{"formula": "AlAuS2", "sg": "R-3m, no. 166", "xc": "MACE-MPA-0 (machine-learned potential)", "remark": "without LO-TO splitting", "highest-frequency Γ mode without LO–TO splitting [cm-1]": 417}
{"formula": "scheelite-type strontium molybdate", "sg": "I4_1/a, no. 88", "case": "+1.5% (001) biaxial strain", "xc": "DFT (PBEsol)", "remark": "without LO-TO splitting", "highest-frequency Γ mode without LO–TO splitting [cm-1]": 882, "lab value": "unstrained SrMoO4 (I41/a): highest zone-centre phonon 888 cm⁻¹ (spontaneous Raman)"}
{"formula": "Ag2CdGeSe2Te2", "sg": "C2, no. 5", "xc": "DFT (PBEsol)", "volume [Å³ per atom]": 28.3}
{"formula": "CaF6HgSr", "sg": "Imm2, no. 44", "xc": "r2SCAN+D3(BJ)-ATM", "Γ-point frequency of the computational cell's topmost phonon branch [cm-1]": 366.4, "mixing energy relative to Ca2HgF6 and Sr2HgF6 in the Immm structure [meV/atom]": 5.567}
{"formula": "Ag2LaP2Sr", "sg": "P-3m1, no. 164", "xc": "SOGGA", "volume [Å³ per atom]": 21.9}
{"formula": "AuCd2GaO4", "sg": "I-42m, no. 121", "xc": "r2SCAN+rVV10", "enthalpy of formation [eV atom⁻¹]": -1.12}
{"formula": "AsNa2O4Y", "sg": "P2/m, no. 10", "xc": "optB86b-vdW", "theoretical lowest direct band-gap energy E_dir [eV]": 2.041}
{"formula": "GeHfN2O", "sg": "I4mm, no. 107", "xc": "SevenNet-0 (machine-learned potential)", "enthalpy of formation [eV atom⁻¹]": -1.29}